Pb3Sn2S2Se3 (space group R-3m, #166), under biaxial strain of +1% in the (10-10) plane; DFT-PBE; atomic volume: 28.3 Å^3/atom
zinc-blende HgTe, at 3 GPa; Stillinger-Weber (force field) (remark: without LO-TO splitting); highest optical phonon frequency at Γ: 181 1/cm; vs lab value: HgTe (zinc blende, F-43m): highest zone-centre phonon = 116 cm⁻¹ (film, 1.5 K, resonant Raman scattering)
Ba2AsNbO6 (space group P4/mmm, #123); MACE-MPA-0 (machine-learned potential); Hill shear modulus: 62.79 GPa; E_VRH: 159.4 GPa; stiffness matrix element C11: 229.1 GPa; stiffness matrix element C12: 72.10 GPa; stiffness matrix element C13: 75.61 GPa; stiffness matrix element C33: 150.5 GPa
Nb4AlCN4 (space group R3m, #160), at 7.5 GPa; PET-MAD-S 1.6 (machine-learned potential); atomic volume: 10.2 Å^3/atom
Al2GaN3 (space group I4/mmm, #139); DFT-PBEsol; calculated minimum direct band gap: 3.449 eV; vs lab value: Al2GaN3 (alloy, P63mc): band gap = 4.87 eV (film, optical transmittance and reflectance)
CoBi2GeO6 (space group R3), -1.5% biaxial strain in the (0001) plane; LDA+U; total magnetic moment per atom: 0.30 μB per atom
TiMoTe4, 2D sheet; PET-OMAD-S (machine-learned potential); average in-plane Young's modulus Y2D: 45.37 N/m
YSc4InN6 (space group Amm2, #38), under biaxial strain of -2.4% in the (001) plane; DFT-r2SCAN; maximum first-shell In–neighbour separation r_max: 2.371 Å; εzz (z normal to the (001) plane): 2.787 %
TaTiN2 (space group P-6), +0.75% biaxial strain in the (0001) plane; MACE-MPA-0 (machine-learned potential); strain-induced change in total energy: 1.958 meV per atom; mean in-plane stress σ∥ (positive = tensile): 3.856 GPa
cubic BaZrO3; vdW-DF-cx; atomic volume: 14.8 Å^3/atom; vs lab value: volume = 14.73 Å³/atom (diffraction)
ordered NbS0.5Se1.5 (space group P3m1, #156); PBE+D3(BJ); atomic volume: 20.6 Å^3/atom
hexagonal CrSi2, at 4.5 GPa; DFT-HSE06; calculated VBM–CBM gap: 1.24 eV; vs lab value: CrSi2 (C40, P6222) at ambient pressure: band gap = 0.35 eV (single crystal)
ordered Cd0.4Zn0.6Se0.4Te0.6 (space group R3m, #160), at the lattice parameters of Mg2Zn3Se2Te3; DFT-r2SCAN; calculated minimum direct band gap: 0.711 eV
LuNbO4 (space group P-4m2, #115); DFT-r2SCAN; hole eff. mass (directional harmonic avg.): 1.486 m_0
LiNi2AlO4 (space group P4/nmm, #129); PBE+U; ΔEf: -1.78 eV per atom
ordered Hf0.5Zr0.5O2 (space group P-4m2, #115); DFT-PBE (remark: doubtful); static dielectric constant ε0: 137.7; vs lab value: Hf0.5Zr0.5O2 (alloy): static permittivity = 61 (10 nm film, 1 kHz, zero bias, oxygen-deficient (0.1 s ozone dose), mixed orthorhombic/tetragonal, small-signal capacitance)